Cu2GaAlS4 (I-4), Cd substituting for Al, 1 in 4 / GGA-PBEsol / theoretical widest gap near the Fermi level 0.964 eV / theoretical gap between filled and empty levels 0.000 eV
VZn₃ (Pm-3m), indium substituting for zinc (In_Zn), 1/24 substitution / GGA-PBEsol / density of states within about 0.4 eV of the Fermi level 0.488 states/eV per atom
willemite-II Si₃N₄ (I-43d) / GGA-PBE / static dielectric constant 9; vs observed: Si3N4 (amorphous): static permittivity = 7.5
TiVGe₄ (F222), (110) facet, 4.2 Å thick / GGA-PBEsol / density of states within about 0.2 eV of the Fermi level 0.594 states/eV per atom
RhPd (P4/mmm) / SevenNet-0 (machine-learned potential) / formation energy 0.1 eV/atom
CoAl, (110) film, about 10 Å thick, with Hf for the outermost Al / GGA-PBE / density of states within about 0.2 eV of the Fermi level 0.806 states/eV per atom
InGaAl2P4 (R3m) / GGA-PBE / volume 22 Å³/atom
CrSBr (Pmmn) / rVV10 / largest spin moment on one atom 2.693 μB; vs observed: ordered moment = 3.09 μB (for Cr, at 1.8 K, by neutron diffraction, on a powder)
Ga2AlNAs2 (Imm2), (010) surface, 3.8 Å film / optB88-vdW (remark: doubtful: it includes the strain energy of another functional's geometry) / surface energy 0.6 J/m2
beta-HgS (F-43m), (110) surface, 4.2 Å film / MACE-MPA-0+D3(BJ) (machine-learned potential) / surface energy 0.3 J/m2
dhcp Co, (0001) facet, 14.1 Å thick / GGA-PBE / surface energy 2.1 J/m2; vs observed: Co (phase not stated): mean surface energy = 1.95 J/m² (at melting point)
MgScAlO₄ (R3m), tin substituting for aluminum (Sn_Al), ε_biaxial = +0.5%, strain plane (0001) in the ordered-cell basis, doping level 1/4 / GGA-PBEsol (remark: doubtful: it includes the strain energy of another functional's geometry) / substitution energy 6.3 eV